{"compound": "wurtzite GaN", "space_group": "P6_3mc", "method": "HSE06", "calculated direct band gap [eV]": 3.21, "crystallographic density D_x [g/cm3]": 6.11, "measured": "band gap = 3.4 eV (wurtzite, optical), density = 6.1 g/cm³ (wurtzite, 300 K)"}
{"compound": "(041)-oriented orthorhombic ScNi4Si surface", "space_group": "Cmmm", "system": "no spin", "method": "PBEsol", "workfunction [eV]": 4.34}
{"compound": "W3ReGa2C", "space_group": "Fd-3m", "method": "PBEsol", "crystallographic density D_x [g/cm3]": 15.78, "energy relative to competing phases [meV per atom]": 180, "electronic density of states at the Fermi level N(E_F) [per eV per atom]": 0.70}
{"compound": "tetragonal SrCu2SiS4", "space_group": "I-42m", "method": "HSE06+D3", "calculated direct band gap [eV]": 2.30, "calculated E_g^SOC [eV]": 2.29, "crystallographic density D_x [g/cm3]": 4.08, "energy relative to competing phases [meV per atom]": -10, "measured": "SrCu2SiS4 (P31): smallest direct gap = 3.4 eV (powder, diffuse reflectance); SrCu2SiS4 (phase not stated): density = 3.825 g/cm³ (X-ray density, trigonal); SrCu2SiS4 (trigonal): band gap = 3.04 eV"}
{"compound": "MgNiSiO4", "space_group": "Pnma", "method": "r2SCAN+U", "cell volume per atom [A^3/atom]": 10.3}
{"compound": "Sc2Rh3Ga9", "space_group": "C2/c", "system": "(110) surface", "method": "r2SCAN", "surface energy per unit area [J m⁻²]": 1.43}
{"compound": "monoclinic MnPd3Zn2", "space_group": "P2/m", "method": "r2SCAN", "crystallographic density D_x [g/cm3]": 9.82, "energy relative to competing phases [meV per atom]": 15, "E_coh per atom [eV per atom]": 3.64, "electronic density of states at the Fermi level N(E_F) [per eV per atom]": 0.19}
{"compound": "TlGaTe2", "space_group": "C2/c", "method": "r2SCAN+rVV10", "calculated energy gap [eV]": 0.68, "measured": "TlGaTe2 (I4/mcm): band gap = 1.2 eV (indirect)"}